First-principles data

MnCo₂B₂ (Cmmm) by DFT-r2SCAN => average volume per atom 9.2 A^3/atom
WReCo₂B₂ (Pmn2₁) by DFT-r2SCAN => B0 365 GPa
LiMn₂AsO₆ (R3) by r²SCAN+U => E_f -1.90 eV atom⁻¹
CaPb₂WO₆ (Pc) by DFT-r2SCAN => E_f -2.19 eV atom⁻¹
MgNb2N4 (P41212) by DFT-r2SCAN => net magnetization 0.00 μ_B/atom
KAu3S2 (P213) by HSEsol => average volume per atom 32.0 A^3/atom
ScBC₃ (Pmc2₁) by DFT-PBE => D_calc 3.42 g/cm3, E_coh per atom 7.04 eV atom⁻¹, N(EF) 0.16 per eV per atom
α-quartz-type gallium arsenate (P3₁21) by r²SCAN+rVV10 => average volume per atom 13.3 A^3/atom [measured: volume = 13.61 Å³/atom (173 K, diffraction)]
BaPtSc₂S₆ (P1̄) by r²SCAN+rVV10 => E_f -1.70 eV atom⁻¹
WTc2Si (Fm-3m) by DFT-HSE06 => calculated band-gap energy 0.00 eV
Ho₂TeS₂ (Immm) by r²SCAN+rVV10 => D_calc 5.93 g/cm3, formation energy with respect to competing phases 11 meV per atom
Fe2NiP (I-4) by DFT-r2SCAN => D_calc 7.42 g/cm3, formation energy with respect to competing phases 26 meV per atom, E_coh per atom 4.65 eV atom⁻¹, N(EF) 0.50 per eV per atom
Pd₂PbSn₃ (R3m) by DFT-r2SCAN => net magnetization 0.00 μ_B/atom
Co₂P (dicobalt phosphide) (Fm3̄m) by DFT-PBE => average volume per atom 11.4 A^3/atom [measured: Co2P (Pnma): volume = 10.92 Å³/atom (diffraction)]
LiGaI₃ (P2₁/m) by DFT-HSE06 => calculated band-gap energy 3.29 eV
ThOs₄B₄ (P4₂/n) by DFT-r2SCAN => relative excess of N(E) just below EF over N(E) just above -4 %, lesser of the two DOS values on either side of the Fermi level 0.13 per eV per atom
LaNpIr₃In (P3̄m1) by DFT-r2SCAN => E_f -0.62 eV atom⁻¹
ThPa₂Hf₂P₅ (R3m) by DFT-r2SCAN => calculated band-gap energy 0.00 eV
Al₃O₄F (P3̄) by r²SCAN+rVV10 => D_calc 3.82 g/cm3, formation energy with respect to competing phases 26 meV per atom, E_coh per atom 6.37 eV atom⁻¹
Na₃PSe₄ (sodium tetraselenophosphate) (P4̄2₁c) by an optimally tuned hybrid with spin-orbit coupling => calculated band-gap energy 2.86 eV
Zr₂AlSi (Amm2) by DFT-r2SCAN => net magnetization 0.00 μ_B/atom
Sr4Ni3O9 (Imm2) by DFT-r2SCAN => average volume per atom 12.6 A^3/atom
Ba3Lu2Au2O5 (I4/mmm) by HSE06+D3 => calculated Eg (direct) 2.72 eV, D_calc 8.80 g/cm3, formation energy with respect to competing phases 59 meV per atom
NaNiFeF₇ (C2/c) by r²SCAN+U => net magnetization 0.00 μ_B/atom